Compound & Symmetry & System & Theory & Volume [Å³ per atom] & experiment \\
\hline
TaNiCo2Cu2 intermetallic & Imm2 & - & MACE-MPA-0 (machine-learned potential) & 12 & - \\
Nb4CuAl intermetallic & I422 & - & DFT-r2SCAN & 17 & - \\
In5GaAs2Bi4 & C2 & - & DFT-PBEsol & 33 & - \\
1T-PtS2 & - & - & optB88-vdW & 19 & volume = 18.26 Å³/atom (diffraction) \\
radium strontium bromide (RaSrBr4) & R-3m & +3% biaxial strain in the (0001) plane & DFT-PBEsol & 37 & - \\
ScIr2Ga intermetallic & Fm-3m & +1% biaxial strain in the (110) plane & DFT-r2SCAN & 15 & - \\
Hf2InC MAX phase & P63/mmc & - & DFT-PBEsol & 17 & - \\
Nb2VMn & Fm-3m & - & DFT-r2SCAN & 15 & - \\
AgCuZnSnTe4 & I-4 & - & r2SCAN0 & 30 & - \\
Ga3InTe3Se & P3m1 & - & HSE06+D3 & 31 & - \\
SrMg2Pb2 intermetallic & I4/mmm & - & DFT-PBEsol & 30 & - \\
Hg2Cd4S3TeSe2 & Cm & - & HISS & 28 & - \\